DFT results

GW (G0W0 from PBE) predicts that Ca$_{3}$SeTe$_{2}$ [#187] has a calculated band gap of 2.80 eV. PBEsol predicts that In3GaP2As2 [Cm] (+1.5% biaxial strain in the (001) plane) has a volume of 25.7 Å³/atom. LDA predicts that ZrPCl [P-4m2] (at 0.5 GPa) has a mean electron mass of 0.17 m_e. PBEsol gives cubic LaAlO$_{3}$ [#221] ((111) biaxial strain, ε$_{∥}$ = +2%, ε$_{⊥}$ = 0) a calculated band gap of 3.33 eV. In experiments on unstrained LaAlO3 (R-3c), the band gap is 5.6 eV (single crystal, optical measurement). LDA predicts that LiAu$_{2}$ [#164] (+3.6% biaxial strain parallel to (0001)) has a density of states within about 0.2 eV of the Fermi level of 0.255 states/eV per atom and a mean Fermi velocity of 11.51 10⁵ m/s. PBEsol predicts that Fe$_{15}$Co [#221] (uniaxially strained by -1% along [001]) has a density of states within about 0.4 eV of the Fermi level of 0.844 states/eV per atom, a spin polarisation near the Fermi level of 26.62 %, a largest spin moment on one atom of 2.322 μB, an energy relative to the unstrained cell of 0.731 meV/atom and a uniaxial stress, positive in tension of -2.120 GPa. GFN1-xTB (tight binding) predicts that B4N3As [P3m1] has a volume of 7.7 Å³/atom. optB88-vdW gives ordered GeS$_{0.4}$Se$_{0.2}$Te$_{0.4}$ [#107] a volume of 25.5 Å³/atom. PBEsol+D3(BJ) gives ordered Mg$_{0.5}$Cd$_{0.5}$S$_{0.75}$Se$_{0.25}$ [#65] (-1% biaxial strain parallel to (010)) (remark: without LO-TO splitting) a top optical phonon of 325 cm-1. PBEsol gives InLiO [P4/mmm] (-0.75% biaxial strain in the (001) plane) (remark: without LO-TO splitting) a top optical phonon of 371 cm-1. r2SCAN gives LaYLu$_{2}$O$_{6}$ [#6] (uniaxially strained by +1% along [100]) a calculated band gap of 4.08 eV. PBE gives Pb₂TiMoO₆ [Fm3̄m] (on the lattice of Ba2TiMoO6) a density of states within about 0.2 eV of the Fermi level of 0.408 states/eV per atom. r2SCAN gives ReRu$_{3}$ [#194] a calculated band gap of 0.00 eV. PET-OMAD-S (machine-learned potential) gives ZrRu$_{3}$C [#221] (+1.5% [001]/[110] shear strain) an energy relative to the unstrained cell of 1.401 meV/atom and a shear stress of 2.258 GPa. r2SCAN gives HgZn$_{2}$Sn$_{3}$P$_{6}$ [#115] a calculated band gap of 0.29 eV. r²SCAN+rVV10 predicts that Mg$_{2}$Pt [#180] has a calculated band gap of 0.00 eV. PBE0@PBE predicts that YAH (YAlO$_{3}$) (+3% biaxial strain parallel to (11$\bar{2}$0)) has a calculated band gap of 5.77 eV. optB86b-vdW gives Na$_{2}$ZnBr$_{4}$ [#62] ((001) biaxial strain, ε$_{∥}$ = -2.25%, ε$_{⊥}$ = 0) a calculated smallest direct gap of 3.766 eV. LAK predicts that Ni$_{4}$NbGe$_{3}$ [#6] has a density of states within about 0.2 eV of the Fermi level of 0.555 states/eV per atom. PBE gives W2CrCo3Ga2 [Pn-3m] a largest spin moment on one atom of 0.740 μB. LDA gives Sn$_{3}$V$_{2}$S$_{2}$Se$_{8}$ [#156] a net moment of 0.15 μB/atom. PBE predicts that GeSiCSn [#25] has a lattice constant a of 3.269 Å, a lattice constant b of 4.008 Å, a lattice constant c of 5.637 Å, a density of 5.203 g/cm³ and a mean distance to the nearest neighbour of 2.135 Å. PBEsol predicts that W$_{3}$Mn$_{3}$Pt$_{2}$ [#187] ((11$\bar{2}$0) biaxial strain, ε$_{∥}$ = +3%, ε$_{⊥}$ = 0) has a calculated band gap of 0.00 eV. PBEsol predicts that Pd$_{3}$Ge$_{2}$ [#187] (lattice parameters set to Ni$_{3}$Ge$_{2}$ values) has a mean distance to the nearest neighbour of 2.323 Å and a mean distance from the Pd site to its 11 nearest neighbours of 2.506 Å. PBE+U gives Mn$_{5}$CoO$_{8}$ [#12] an energy of formation of -1.82 eV/atom. LDA predicts that hexagonal BN (uniaxially strained by +1.5% along [1$\bar{1}$00]) has an energy relative to the unstrained cell of 5.194 meV/atom and a uniaxial stress, positive in tension of 12.53 GPa. r2SCAN gives ε-Co [#213] a calculated band gap of 0.00 eV. Experiment gives Co (P63/mmc) a band gap of 0 eV (a metal, no gap). SevenNet-0 (machine-learned potential) predicts that Hf$_{6}$C$_{5}$ [#12] has a volume of 13.8 Å³/atom. PBE gives Ti$_{4}$ZnPbC$_{2}$ [#187] (uniaxially strained by -3% along [11$\bar{2}$0]) (remark: doubtful: the average over energy may be far from the value at the Fermi level itself, and can even change the other way) a density of states within about 0.2 eV of the Fermi level of 0.475 states/eV per atom. PET-MAD-S 1.6 (machine-learned potential) gives Cu2NF [P-4m2] (-2.4% biaxial strain in the (001) plane) an energy relative to the unstrained cell of 5.987 meV/atom and a mean in-plane stress, positive in tension of -3.559 GPa. PET-MAD-S 1.6 (machine-learned potential) predicts that PbSn4Se5 [I4/mmm] (-0.8% biaxial strain in the (001) plane) has a volume of 27.5 Å³/atom. PBE predicts that AlTaO$_{4}$ [#65] has an energy relative to the C2/m structure of 66.81 meV/atom.